Simulation summary

With r²SCAN, we obtain for IrTa3O9 (space group P6_322, no. 182) a computed energy gap of 1.61 eV.
With HSE06+D3, we obtain for WTe2 (space group R3m, no. 160) a computed energy gap of 1.07 eV. Measurements on WTe2 (1T' monolayer, Pmn21) find a band gap of 0.06 eV (monolayer, film, doped, ARPES).